Computed values

formula	symmetry	case	theory	remark	result	measured
rutile titanium dioxide	-	(001)-plane biaxial strain: -0.75%	DFT (PBE)	without LO-TO splitting	maximum zone-center phonon frequency (no LO-TO splitting) 790 cm⁻¹	unstrained TiO2 (rutile, P42/mnm): highest zone-centre phonon 826 cm⁻¹ (B2g, highest Raman-active mode)
Ti2Si3C5	R3m, no. 160	(0001)-plane biaxial strain: +1.2%	r2SCAN meta-GGA	-	volume 12 Å³/atom	-
Cd3SeTe2	P3m1, no. 156	[0001] axis strained uniaxially by -3.6%	GW (G0W0@PBE)	-	calculated Eg^dir 1.024 eV	-
hafnium titanate	Pc, no. 7	[001] axis strained uniaxially by -0.75%	r2SCAN meta-GGA	-	longest Hf–neighbour distance in the first coordination sphere 2.366 Å; average lateral strain 0.199 %	-
Ga4AlSb5	I-4, no. 82	-	PET-OMat-S (machine-learned potential)	-	formation enthalpy -0.1 eV/atom	-
B20 NiSi	P213	+2.4% biaxial strain in the (001) plane	rSCAN	-	calculated VBM–CBM gap 0.0 eV	unstrained NiSi (Pnma): band gap 0 eV (metallic, no gap)
Fe2GaSb	P21, no. 4	-	SevenNet-0 (machine-learned potential)	-	B0 125 GPa	-
cubic zinc indium sulfide	-	-	DFT (PBEsol)	-	volume 21 Å³/atom	volume 21.21 Å³/atom (diffraction)
NbS2	R3m	at 8 GPa	DFT (PBEsol)	-	average DOS within approximately ±0.2 eV of the Fermi level 0.790 states/eV per atom; Fermi-surface average of vF 2.843 10⁵ m/s	-
Ba4Ta2O9	P63/m	+2.4% biaxial strain in the (0001) plane	PET-OMAD-S (machine-learned potential)	without LO-TO splitting	maximum zone-center phonon frequency (no LO-TO splitting) 758 cm⁻¹	-
CoNiCuAl	I-4m2	-	SevenNet-l3i5 (machine-learned potential)	-	isotropic shear modulus μ (Hill approximation) 63.53 GPa; Hill-averaged Young's modulus 172.0 GPa; C11 241.3 GPa; C12 182.6 GPa; C13 173.5 GPa; C33 224.0 GPa	-
CrWHfN3	P3m1	-	DFT (PBEsol)	not the ground state	calculated VBM–CBM gap 0.0 eV	-